First-principles data

At the DFT (PBEsol) level, Pt3CoAl4 [R3] shows a volume of 13.8 Å³ per atom.
According to DFT (r2SCAN), PX-phase lead titanate ((001) in-plane biaxial strain of +2.4%) has a volume of 15.3 Å³ per atom. Experimentally, unstrained PbTiO3 (I4/m) has a volume of 14.65 Å³/atom (293 K, diffraction).
According to DFT (PBEsol), Ta2NbW2C5 [C2/m] (-0.75% [001] uniaxial strain) has a volume of 10.6 Å³ per atom.
At the DFT (r2SCAN) level, V2MoRu [Fm-3m] shows a volume of 13.8 Å³ per atom.
At the DFT (PBE) level, RuNi3Si4 [Pm] shows a volume of 12.6 Å³ per atom.
According to DFT (PBEsol), HfWO5 [Pm] (pressure: 5 GPa) has a volume of 12.4 Å³ per atom.
According to r2SCAN+rVV10, CdIn2SiO4 [P-3m1] has a volume of 14.4 Å³ per atom.
According to DFT (PBEsol), ordered Cd0.5Mg0.5Ga2O4 [F-43m] has a volume of 11.0 Å³ per atom.
At the DFT (PBE) level, Fe8Co7Ni [P4/mmm] shows a volume of 11.5 Å³ per atom.
According to revPBE, ordered Mg0.5Zn0.5O [R3m] has a volume of 12.7 Å³ per atom.
At the DFT (PBEsol) level, SiSn [Cm] (-1% uniaxial strain along [010]) shows a volume of 26.4 Å³ per atom.
At the PBEsol+D3(BJ) level, SrAgSF [P4/nmm] shows a volume of 17.5 Å³ per atom.
At the PET-OMat-S (machine-learned potential) level, MgLiBi [P4/nmm] shows a volume of 23.5 Å³ per atom.
According to MACE-MPA-0 (machine-learned potential), EuMnO2 [R-3m] (remark: not the ground state) has a volume of 14.1 Å³ per atom.
At the DFT (r2SCAN) level, LiBiF6 [R-3] shows a volume of 13.3 Å³ per atom. When LiBiF6 (R-3) is measured, the volume is 13.55 Å³/atom (diffraction).
At the DFT (PBE) level, zinc-blende InAs [F-43m] shows a volume of 29.6 Å³ per atom. When it is measured, the volume is 27.79 Å³/atom (diffraction).